Computed values

- SrZnRuO4 (I4mm): r2SCAN ΔHf -1.6 eV/atom
- Ni5AuSn2 (Amm2): PBE density of states within about 0.2 eV of the Fermi energy 0.669 states/eV per atom
- BaK2S2 (P-3m1): PET-OMAD-S+D3(BJ) (machine-learned potential) lowest ω_opt(Γ) (< 0 if imaginary) 88.93 1/cm
- Ba2BiTaO6 (Amm2), in the unit cell of Pb2BiTaO6: r2SCAN (remark: doubtful) hole effective mass (harmonic mean over directions) 0.278 m_e
- SrSnTi2O6 (P4/mmm): PBE (remark: doubtful) hole effective mass (harmonic mean over directions) 0.849 m_e
- Ti2SiGe (C2/m), +2% equibiaxial strain in (001), other strain components zero: r2SCAN calculated energy gap 0.0 eV
- SiSn (P-3m1): LDA bulk modulus B 58 GPa
- NaLaHf2O6 (Cmmm): MACE-MPA-0 (machine-learned potential) lowest ω_opt(Γ) (< 0 if imaginary) -94.70 1/cm
- Sn2Ge3Se5 (C2/m): PBEsol V/N 23 Å³ per atom
- Sn4PbGe3 (Pm), sheared by +2.25% between the [010] and [001] axes: PBEsol mean nearest-neighbour (NN) spacing 2.620 Å, minimum first-shell coordination distance d_min of Ge 2.483 Å, longest Ge bond length in the first coordination shell 2.704 Å
- GaAl2AsSb2 (Pm), +2.25% shear strain between [010] and [100]: GW (G0W0 from PBEsol) calculated energy gap 1.0 eV
- CoZnO2 (P3m1), -0.75% biaxial strain in the (0001) plane: PET-OMat-S (machine-learned potential) (remark: not the ground state) strain energy Es 0.956 meV/atom, mean in-plane normal stress in the tension-positive convention -1.611 GPa
- Sr2TiNbO6 (P4/mmm): rSCAN density of states within about 0.2 eV of the Fermi energy 0.203 states/eV per atom
- fcc Ir (Fm-3m): SevenNet-0 (machine-learned potential) shear modulus (VRH average) 64.70 GPa, VRH-averaged elastic modulus E 181.7 GPa, second-order elastic constant C11 372.4 GPa, second-order elastic constant C12 289.0 GPa, second-order elastic constant C44 86.84 GPa; vs expt.: shear modulus 209 GPa (fcc), Young's modulus 527 GPa (dynamic), C11 600 GPa (fcc, single crystal, 298 K), C12 242 GPa (fcc, 298 K), C44 270 GPa (0 K)
- Ni3AgAl4 (Cmmm), in the unit cell of Ni3AgZn4: PBEsol mean nearest-neighbour (NN) spacing 2.508 Å, average Al-site bond length (12 nearest neighbors) 2.606 Å
- SnGe2S3 (P-3m1): PBEsol second-order elastic constant C44 66.02 GPa, polycrystalline Poisson's ratio ν (Hill average) 0.229, polycrystalline longitudinal sound velocity 5.120 km s⁻¹, transverse acoustic velocity vT in polycrystalline form 3.037 km s⁻¹, ΘD (elastic) 365.8 K